First-principles data

## WTiN (space group Pmn21)
AM05+SOC results
density of states within about 0.2 eV of the Fermi level: 0.497 states/eV per atom

## hcp Li, +3% uniaxial strain along [0001]
r²SCAN results
density of states within about 0.2 eV of the Fermi level: 0.451 states/eV per atom
mean Fermi velocity: 8.625 10⁵ m/s
Drude plasma energy (mean over directions): 6.749 eV
Drude plasma energy (in the basal plane): 6.838 eV
Drude plasma energy (along c): 6.569 eV
resistivity times mean free path, ρλ (mean over directions): 9.992 10⁻¹⁶ Ω m²
measured: unstrained Li (Im-3m): plasma energy = 6.4 eV (by fitting optical data), plasma energy = 6.4 eV (Drude fit to optical data)

## TaW2 (space group #139)
r2SCAN+rVV10 results
density of states within about 0.2 eV of the Fermi level: 0.382 states/eV per atom
mean Fermi velocity: 7.794 10⁵ m/s

## LaPt2B2C (space group #139)
BLYP results
density of states within about 0.2 eV of the Fermi level: 0.403 states/eV per atom

## NbTaN2 (space group #164)
r²SCAN results
density of states within about 0.2 eV of the Fermi level: 0.268 states/eV per atom
mean Fermi velocity: 4.439 10⁵ m/s
Drude plasma energy (mean over directions): 4.517 eV
Drude plasma energy (in the basal plane): 4.713 eV
Drude plasma energy (along c): 4.098 eV
resistivity times mean free path, ρλ (mean over directions): 16.54 10⁻¹⁶ Ω m²

## TaWSi (space group #156)
GGA-PBEsol results
density of states within about 0.2 eV of the Fermi level: 0.592 states/eV per atom
mean Fermi velocity: 4.896 10⁵ m/s
Drude plasma energy (mean over directions): 5.008 eV
Drude plasma energy (in the basal plane): 4.814 eV
Drude plasma energy (along c): 5.373 eV
resistivity times mean free path, ρλ (mean over directions): 10.74 10⁻¹⁶ Ω m²

## hcp Zn (space group #194)
DFT-LDA results
density of states within about 0.2 eV of the Fermi level: 0.182 states/eV per atom

## HfZrN2 (space group P-6m2)
GGA-PBEsol results
density of states within about 0.2 eV of the Fermi level: 0.261 states/eV per atom
mean Fermi velocity: 4.921 10⁵ m/s
shear modulus (Hill average): 163.7 GPa
Young's modulus (Hill average): 408.9 GPa
elastic constant C11: 524.5 GPa
elastic constant C12: 151.4 GPa

## BaZn (space group #221), on the lattice of BaHg
rSCAN results
density of states within about 0.2 eV of the Fermi level: 0.779 states/eV per atom
mean Fermi velocity: 6.022 10⁵ m/s

## HfTi2C3 (space group #164)
r²SCAN results
density of states within about 0.2 eV of the Fermi level: 0.129 states/eV per atom

## AuGa2 (space group #225), +1.5% biaxial strain in the (001) plane
vdW-DF-C09 results
density of states within about 0.2 eV of the Fermi level: 0.322 states/eV per atom
mean Fermi velocity: 11.40 10⁵ m/s
mean in-plane stress, positive in tension: 0.763 GPa

## HfNi2Ga (space group #225)
WC results
density of states within about 0.2 eV of the Fermi level: 0.702 states/eV per atom
mean Fermi velocity: 3.620 10⁵ m/s